Simulation summary

wurtz-stannite Li$_2$CdGeO$_4$ by r²SCAN → theoretical density 4.70 g/cm³, signed distance to the hull of all other phases (positive above) -23 meV atom⁻¹, cohesive energy per atom 4.37 eV/atom
Rb$_2$CaSnO$_4$ (P2$_1$/m, no. 11) by r²SCAN → theoretical density 4.11 g/cm³, signed distance to the hull of all other phases (positive above) 51 meV atom⁻¹, cohesive energy per atom 4.35 eV/atom
SrMg$_2$RuH$_8$ (P$\bar{3}$m1, no. 164) by r²SCAN → absolute Raman efficiency of the dominant line in the 1800–2800 cm⁻¹ window 657.0 10⁻⁹ per cm and steradian
TlInSe$_2$ (Pmmn, no. 59) by r2SCAN+rVV10 → mean atomic volume 26.7 Å³ per atom; vs experiment: TlInSe2 (I4/mcm): volume = 27.90 Å³/atom (diffraction)
CsSnF3 (R3m) by r²SCAN (remark: without LO-TO splitting) → top zone-centre optical mode 374 cm⁻¹
Hg3Sb2O6 (P-31m) by r2SCAN+rVV10 → net spin moment 0.00 μB per atom
CuInGe$_2$P$_4$ (Pc, no. 7) by r²SCAN → lightest principal electron mass 0.28 m0, m*$_e$ along the heaviest axis 1.29 m0, m*$_{DOS}$,e 1.73 m0, interband spacing to the next-higher band at the electron band edge 0.27 eV, minimum CB to CB+1 separation ΔE$_{min}$ around the CBM 0.01 eV, energy separation between the CBM and the opposite-spin conduction band edge 0.00 eV
sodalite-type Ca$_4$Al$_6$O$_{13}$ by r²SCAN → mean atomic volume 14.8 Å³ per atom; vs experiment: volume = 15.12 Å³/atom (diffraction)